HfSiTe4 in C2/m, monoclinic; r²SCAN+rVV10; volume 32.5 Å³/atom
Fe7N in C2/m, monoclinic; DFT (r2SCAN); largest atomic moment 2.91 μB; magnetisation 2.42 T; size of the spin polarisation at Fermi level 23 %; lead of parallel spins over the best other order 111 meV per magnetic atom
Dy4RhAl in F-43m, cubic; DFT (r2SCAN); density 8.57 g/cm³; energy above competing phases -32 meV/atom; states at Fermi level 0.58 per eV per atom
MnPd2As in Fm-3m, cubic; DFT (r2SCAN); density 9.30 g/cm³; energy above competing phases 105 meV/atom; cohesive energy 3.93 eV/atom; states at Fermi level 0.39 per eV per atom
Li4C2H3 in P-6m2; DFT (r2SCAN); volume 7.0 Å³/atom
Li2GeBr4 in Pnma, orthorhombic; r²SCAN+rVV10; magnetic moment 0.00 μB/atom
ScRuGe in P-62m, hexagonal; DFT (r2SCAN); root-mean-square Fermi velocity 4.18 10⁵ m/s
Bi2SeCl in R-3m, rhombohedral; scattering in proportion to the density of states in r²SCAN with spin-orbit coupling; Seebeck coefficient without doping at 300 K, with scattering in proportion to the density of states 25 μV/K; Seebeck coefficient with 10²⁰ electrons per cm³ at 300 K, with scattering in proportion to the density of states -70 μV/K; Seebeck coefficient with 10²⁰ holes per cm³ at 300 K, with scattering in proportion to the density of states 86 μV/K
Hg2CdCl2F4 in P-3m1, trigonal; the Bethe-Salpeter equation (on r²SCAN's bands); binding energy of the lowest singlet exciton by the Bethe-Salpeter equation 0.826 eV; height of the first bright exciton above the lowest singlet 0.000 meV; total oscillator strength of the first bright exciton 0.14 per nm³; best-polarised oscillator strength of the first bright exciton 0.2 per nm³; height of the lowest singlet exciton above the lowest triplet 323.6 meV
3R-CuCrO2; a learned potential, at 300 K with vibrations, on a structure that the potential relaxed and DFT didn't; volume at 300 K with vibrations by a learned potential 10.93 Å³ per atom [measured: volume 10.91 Å³/atom (diffraction)]
KAg4As2 in R-3m, rhombohedral; r²SCAN+rVV10, from the Fermi surface; mean plasma frequency 3.64 eV
RbSrRh4As4 in Cmmm, orthorhombic; DFT (r2SCAN); share of sunlight that a flat surface absorbs 56 %; plasmonic quality −ε1/ε2 at 633 nm 0.00; reflectance at 633 nm 36 %; transmittance of daylight through a film 10 nm thick 31 %; contrast of the reflectance between polarisations at 633 nm 9 points; mean ε2 of the transitions between bands from 800 to 2500 nm 13.8